crystal, space group, theory, bulk modulus [GPa], expt.
Cu6BeSe2, P-4m2, PBEsol, 109, -
V2SiO5, Fddd, r²SCAN, 201, -
K3BaHf2W2O12, P-4m2, r2SCAN+rVV10, 195, -
LiSi2BN4, Pmn2_1, r²SCAN, 239, -
ReB2-type RuB2, P6_3/mmc, r²SCAN, 312, RuB2 (Pmmn): bulk modulus = 281 GPa (X-ray diffraction under pressure)
vanadium gallium boride V2GaB, P6_3/mmc, PBEsol, 171, -
tantalum germanide Ta3Ge, Pnma, r²SCAN, 205, -
platinum copper germanide Pt2Cu5Ge, Pbam, r²SCAN, 182, -
Pt2Sn2TeS, P21, r2SCAN+rVV10, 115, -
magnesium silver antimonide Mg5Ag2Sb4, I-42m, r²SCAN, 45, -
BeSi2O5, Pnma, r²SCAN, 204, -
K3AgAl4O8, P21/c, r2SCAN+rVV10, 84, -